crystal  space group  measured  theory  volume [A^3/atom]
calcium nickel oxide (CaNiO₃)  R3̄c  -  r2SCAN+U  10.3
Cs3KAg2H6  P-3m1  -  r2SCAN+rVV10  24.3
intermetallic Y₃Mg₃Ir₂Pd  P6̄2m  -  r2SCAN  20.8
scandium platinum selenide (Sc₆PtSe₂)  P6̄2m  -  r2SCAN  20.2
calcium copper germanide (Ca₃Cu₂Ge₄)  C2/m  -  r2SCAN  20.2
intermetallic Sr₂Ga₂Sn₃  C2/m  -  r2SCAN  27.2
intermetallic MnFe₂  Cmcm  -  r2SCAN  13.1
β-CuH₄P₂O₄  -  volume = 10.83 Å³/atom (270 K, diffraction)  r2SCAN+rVV10  10.3